Simulation summary

| crystal | space group | case | theory | remark | result | measured |
|---|---|---|---|---|---|---|
| Ga2AsSb | - | (11-20) film, about 8 Å thick ({110} on the underlying cubic axes) | PBEsol+D3(BJ) | - | ionization potential 4.66 eV | - |
| Bi3SbTe6 | - | Pb substituting for Bi (site 1 of 3) in a sheet, 1 in 6 | PBEsol+D3(BJ) | doubtful: the moment doesn't fit the electron count, so bands are partly filled on this k-mesh | net spin moment of the cell 0.772 μB; largest spin moment on one atom 0.072 μB | - |
| PbCsBr2Cl | P4/mmm | - | PBE+D3(BJ) | doubtful: the cell and its end members may not have kept one structure | energy of mixing from CsPbBr3 and CsPbCl3 in the Pm-3m structure 1.989 meV/atom | - |
| NbVCN (11-20) | P3m1 | t_film = 4.3 Å | DFT (PBEsol) | - | density of states within about 0.2 eV of the Fermi level 0.779 states/eV per atom | - |
| GeSiO4 | C2 | - | DFT (PBEsol) | - | formation energy -2.29 eV/atom | - |
| Na2TiO3 | C2/c | - | DFT (PBEsol) | - | lattice constant a 5.301 Å; lattice constant b 9.185 Å; lattice constant c 10.90 Å; density 3.601 g/cm³; mean distance to the nearest neighbour 2.070 Å; β of the conventional cell 99.67 ° | Na2TiO3 (phase not stated): density 3.19 g/cm³ |
| SiSn | P3m1 | neutral Si vacancy (site 2 of 3), 24-atom cell, Si-rich | revPBE | doubtful: it includes the strain energy of another functional's geometry | formation energy 0.87 eV | - |
| zinc silicon nitride (11-20) | P3m1 | t_film = 9.2 Å | RPBE | doubtful: it includes the strain energy of another functional's geometry | surface energy 0.85 J/m2 | - |
| Sc6GaTe2 | P-62m | - | r2SCAN meta-GGA | - | density of states within about 0.4 eV of the Fermi level 0.956 states/eV per atom | - |
| Ru2GeSi (100) | P21 | t_film = 4.8 Å | DFT (PBE) | - | mean distance to the nearest neighbour 2.439 Å; distance between the film's outermost nuclei 3.374 Å; shortest distance between two atoms 2.385 Å | - |
| In4TeSeS2 | Cm | 2D slab, 1L | PET-MAD-S 1.6+D3(BJ) (machine-learned potential) | - | formation energy -0.58 eV/atom | - |
| NbTa2K3O9 | P4/mmm | neutral V(O) (site 2 of 4), 30 atoms per supercell | DFT (PBE) | doubtful: the moment doesn't fit the electron count, so bands are partly filled on this k-mesh | computed widest gap near the Fermi level 1.859 eV; computed gap between filled and empty levels 0.000 eV | - |
| AlBN2 | - | (11-20) film, about 7 Å thick ({110} on the underlying cubic axes), with Sb for the outermost Al | HSE03 | - | computed band gap 2.98 eV | - |
| HgBaO2 (11-20) | R-3m | t_film = 4.2 Å | PBE0@PBE | - | computed band gap 4.88 eV | - |
| AlGa2N3 | Imm2 | Ti(Ga), on 1 of 10 sublattice sites | r2SCAN meta-GGA | - | computed widest gap near the Fermi level 3.193 eV; computed gap between filled and empty levels 0.000 eV | AlGa2N3 (alloy, P63mc): band gap 4.09 eV (film, photoluminescence peak) |
| orthorhombic SrSnO3 | Pnma | (001) surface, 8.7 Å film | SevenNet-l3i5 (machine-learned potential) | - | surface energy 1.11 J/m2 | - |
| Al6NbTa | Cmmm | Zr(Nb), in-plane biaxial strain of -0.75%, (010)-oriented ({001} in the tetragonal setting), 1 of 4 sites doped | r2SCAN meta-GGA | - | density of states within about 0.4 eV of the Fermi level 0.174 states/eV per atom | - |
| chalcopyrite SnBeP2 (110) | - | t_film = 7.6 Å | r2SCAN+D3(BJ) | - | electron affinity 4.56 eV | - |
| TiHfPb2O6 | Pmm2 | F(O) (next to 1 Hf), 16.7% F-doped | DFT (PBE) | - | lattice constant a 4.078 Å; lattice constant b 8.224 Å; lattice constant c 4.206 Å; mean distance from the doped site to its nearest neighbour 2.062 Å; change in volume per atom 0.735 % | - |
| AlWN2 | P3m1 | - | SevenNet-0 (machine-learned potential) | - | bulk modulus 181 GPa | - |
| NbNO (110) | I41md | t_film = 4.2 Å | DFT (PBEsol) | - | ionization potential 5.58 eV | - |
| SnHfSSe3 | P3m1 | Br(Se) (site 2 of 3), 8.33% Br-doped | r2SCAN+rVV10 | - | computed widest gap near the Fermi level 0.637 eV; computed gap between filled and empty levels 0.000 eV | - |
| KZnAs | P63/mmc | - | DFT (PBEsol) | - | lattice constant a 4.193 Å; lattice constant c 10.11 Å | a = 4.23, c = 10.234 Å (diffraction) |
| TaSiAs | P4/nmm | Hf(Ta), on 1 of 8 sublattice sites | DFT (PBEsol) | - | density of states within about 0.4 eV of the Fermi level 0.245 states/eV per atom | - |
| tungsten hemicarbide | P-31m | neutral V(C) (site 1 of 2), carbon-rich, 27 atoms/cell | DFT (PBE) | doubtful: it includes the strain energy of another functional's geometry | formation energy 0.48 eV | - |
| AlGaO3 | R32 | neutral V(O) (site 1 of 2), pure-element reservoirs, 40-atom supercell | DFT (PBEsol) | - | formation energy 5.01 eV | - |
| A15 Nb3Sb | - | As(Sb), on 1 of 8 sublattice sites | r2SCAN meta-GGA | - | lattice constant a 5.263 Å; mean distance from the doped site to its 12 nearest neighbours 2.897 Å; change in volume per atom -1.017 % | - |
| Ru2CaBa3O9 | P-3m1 | neutral V(Ru), pure-element reservoirs, 30-atom supercell | DFT (PBEsol) | - | formation energy 7.74 eV | - |
| TiVSi2 (010) | Cmmm | t_film = 4.2 Å | DFT (PBEsol) | - | mean distance to the nearest neighbour 2.514 Å; distance between the film's outermost nuclei 2.090 Å; shortest distance between two atoms 2.498 Å | - |
| face-centered cubic palladium (001) | - | t_film = 11.7 Å | r2SCAN meta-GGA | - | density of states within about 0.2 eV of the Fermi level 2.008 states/eV per atom | - |
| NiFeB2 (100) | Pmn21 | t_film = 9.2 Å | DFT (PBE) | doubtful | mean distance to the nearest neighbour 1.942 Å; distance between the film's outermost nuclei 7.726 Å; shortest distance between two atoms 1.789 Å | - |
| MnVO4 | Cmmm | - | RPBE | - | density of states within about 0.4 eV of the Fermi level 0.401 states/eV per atom; spin polarisation near the Fermi level -6.41 %; largest spin moment on one atom 2.620 μB | - |